* Tl2TeS3 (space group Pnma), neutral S vacancy: r2SCAN change in net spin moment caused by a single vacancy 0.00 μB
* Y4Si3 (space group I-43d), compare: mixture: PBEsol against the same mixture relaxed again formation energy with respect to competing phases (PBEsol) 47 meV atom⁻¹
* Al4CON2 (space group I-42m): r2SCAN+rVV10 mass per unit volume 3.17 g/cc, formation energy ΔEcp relative to the most competing phases 77 meV atom⁻¹, cohesive energy Ec 5.93 eV/atom
* InMg2SbO6 (space group R3), neutral O vacancy, O-rich: r2SCAN defect formation enthalpy ΔHf 4.23 eV
* LaSbO4 (space group P21/c): r2SCAN electronic part of the relative permittivity at the r²SCAN level 3.79
* Al2Mn3B2 (space group Cmmm): r2SCAN largest atomic magnetic moment 2.98 μB, magnetization 0.00 T, magnitude of the spin polarization at the Fermi level 0.00 %, lowest energy among non-FM spin configurations, referenced to FM -45 meV per magnetic atom
* Sr2F5 (space group Ibam): r2SCAN+rVV10 bulk modulus 79 GPa
* GGG (Ga5Gd3O12), (100) surface plane: r2SCAN+rVV10 surface formation energy 1.72 J m⁻²
* FeMn2Ge5 (space group P-4n2), Si at infinite dilution: r2SCAN heat of solution of silicon on the germanium sublattice -0.29 eV, solution energy of Si on the Ge site at saturation 0.29 eV, relaxation volume of Si on the Ge site -5.5 Å³
* MnNbSi (space group P-62m): r2SCAN largest atomic magnetic moment 2.82 μB, magnetization 0.00 T, magnitude of the spin polarization at the Fermi level 0.00 %, lowest energy among non-FM spin configurations, referenced to FM -80 meV per magnetic atom
* NbSe (space group P63/mmc): r2SCAN+rVV10 mass per unit volume 8.08 g/cc, formation energy ΔEcp relative to the most competing phases 212 meV atom⁻¹, cohesive energy Ec 5.44 eV/atom, density of states at the Fermi level 0.75 per eV per atom
* Cu2SrO2(100) surface (space group I41/amd): r2SCAN (remark: may be polar) surface formation energy 0.96 J m⁻²
* Rh2DyP2 (space group P4/nmm): r2SCAN enthalpy of formation -1.19 eV/atom
* defect chalcopyrite HgIn2Te4 (space group I-4): the study of doping limits (r2SCAN+rVV10, against HSE06's band edges) CBM energy minus n-type Fermi-level pinning energy 0.03 eV, p-type doping limit relative to the valence band maximum 0.35 eV
* PtCs2Sb2 (space group Cmcm): r2SCAN+rVV10 shear modulus μ 8 GPa, Young's modulus 21 GPa
* ScOs2 (space group P63/mmc): r2SCAN bulk modulus 252 GPa
* Ag2ZnIn2S5 (space group Cm), interstitial C: the study of a defect (r2SCAN, against HSE06's band edges) defect formation energy (DFE) with EF at the center of the band gap, under defect-favoring growth conditions 3.85 eV, ΔEf of the interstitial (EF at mid-gap, μ of the pure element) 3.85 eV
* ordered TiGe0.25Si0.75(011) surface (space group P21/m): PBEsol surface formation energy 2.06 J m⁻²
* Cu3AsO4 (space group I-42m): r2SCAN cell volume per atom 12.0 A^3/atom
* SnCdAg2Se2S2 (space group Pc): r2SCAN+rVV10 magnetization M 0.00 μB/atom
* Ho6CoSb2 (space group P-62m): r2SCAN (remark: 4f moments left out) magnetization M 0.36 μB/atom
* ordered In0.875Al0.125Sb (space group F-43m): HSE06 cell volume per atom 34.2 A^3/atom
* Ta2Cr2C3 (space group R-3m): r2SCAN mass per unit volume 10.63 g/cc, formation energy ΔEcp relative to the most competing phases 29 meV atom⁻¹, cohesive energy Ec 6.90 eV/atom, density of states at the Fermi level 0.24 per eV per atom
* Zn5Ba2Ge3 (space group Ibam): r2SCAN+rVV10 mass per unit volume 6.43 g/cc, formation energy ΔEcp relative to the most competing phases 16 meV atom⁻¹, cohesive energy Ec 2.93 eV/atom, density of states at the Fermi level 0.30 per eV per atom
* Mg3BN3 (space group P63/mmc), Zn interstitial: r2SCAN relaxation volume of one Zn interstitial 15.7 Å³, change in total magnetization of the cell upon insertion of one Zn atom 0.00 μB
* RuNiCaGe2 (space group I-4m2): r2SCAN shear modulus μ 63 GPa, Young's modulus 159 GPa
* TaTiN(111) surface (space group P4/nmm): r2SCAN+rVV10 surface formation energy 2.64 J m⁻²
* Y8C3O2(100) surface (space group C2/m): r2SCAN work function 3.73 eV
* AuTeO3Br (space group P-1): r2SCAN+rVV10 stabilisation energy of the self-trapped hole relative to the delocalised hole 0.16 eV, single-particle level of the hole polaron measured from the VBM 0.62 eV
* NaBS2 (space group R-3c): r2SCAN+rVV10 enthalpy of formation -0.91 eV/atom
* CO2 phase I, no spin: r2SCAN+rVV10 cell volume per atom 13.4 A^3/atom [observed: CO2 (Pa-3): volume 14.82 Å³/atom (150 K, diffraction)]
* HfSnO4 (space group P2/c): HSE06 computed band-gap energy 5.20 eV